Simulation summary

compound & space group & system & functional & remark & result & measured \\
\hline
monoclinic ordered Ba₀.₅Sr₀.₅O₂ & C2/m & - & r2SCAN meta-GGA & - & theoretical bandgap 2.94 eV & - \\
cubic Ba₄Zr₃TeO₁₂ & Im3̄m & - & r2SCAN meta-GGA & - & average volume per atom 15.2 Å3/atom & - \\
VW4 & I4/mmm & (112) surface & r2SCAN meta-GGA & - & surface energy 3.75 J/m² & - \\
Bi4Si3Se12 & I-43d & - & r2SCAN meta-GGA & - & theoretical bandgap 1.41 eV & - \\
Zr13Pd10Cu3Sn13 & P1 & neutral Zr vacancy, Zr-rich & r2SCAN meta-GGA & - & defect formation energy 0.47 eV & - \\
monoclinic Na₈SrZnW₂N₈ & C2 & - & HSE06 hybrid DFT & - & average volume per atom 15.2 Å3/atom & - \\
triclinic Li₁₁CuZr₄Nb₄Te₈O₄₈ & P1 & - & r²SCANh & - & average volume per atom 11.0 Å3/atom & - \\
orthorhombic CsAg₂I₃ & Cmcm & - & r2SCAN meta-GGA & - & average volume per atom 37.8 Å3/atom & CsAg2I3 (Pnma): volume 39.52 Å³/atom (diffraction) \\
CuW2N3 & P-6m2 & - & r2SCAN meta-GGA & - & G-modulus 112 GPa; Young's modulus (Y) 298 GPa & - \\
monoclinic Pd₇PtIn₂Al₂ & Pm & - & r²SCAN+rVV10 & - & heat of formation -0.70 eV atom⁻¹ & - \\
monoclinic Cs₂Cd₃OS₃ & C2 & - & r²SCANh & - & net spin moment 0.00 μB per atom & - \\
Ni8Ir15Au4 & C2/m & - & r2SCAN meta-GGA & the magnetic order is undecided & net spin moment 0.23 μB per atom & - \\
MgCu4Sn-type YMgNi₄ & - & (111) slab & r2SCAN meta-GGA & on the second side of (111), nearest to Ni & kinetic barrier to dissociation of surface-bound NH₃ with the r2SCAN meta-GGA 0.27 eV; r²SCAN transition state energy for dissociative chemisorption of NH₃ -0.68 eV; DFT-r2SCAN energy of side-by-side NH₃ dissociation products -2.03 eV & - \\
rhombohedral MgCd₇Zn₂₄Te₃₁S & R3m & - & HSEsol & - & theoretical bandgap 1.95 eV & - \\
Ba3NiNb2O9 & P-3m1 & - & a learned potential, on slabs that it relaxed and DFT didn't & - & average surface energy of the equilibrium crystal shape from slabs relaxed with a machine-learned potential rather than DFT 1.23 J/m²; surface area share of the dominant form in the equilibrium morphology (slabs relaxed by ML potential, not DFT) 43 %; flatness of the equilibrium crystal shape from slabs relaxed with a machine-learning potential rather than DFT 1.17; equilibrium morphology elongation (slabs optimised with an ML potential, not with DFT) 1; sphericity Ψ of the Wulff construction from slabs optimized with a machine-learned interatomic potential and not with DFT 0.95 & - \\
orthorhombic ThFeB₄ & Pbam & elements: metals & r2SCAN meta-GGA & another defect is cheaper & lowest energy change on exchanging the positions of two dissimilar atoms 4.17 eV & - \\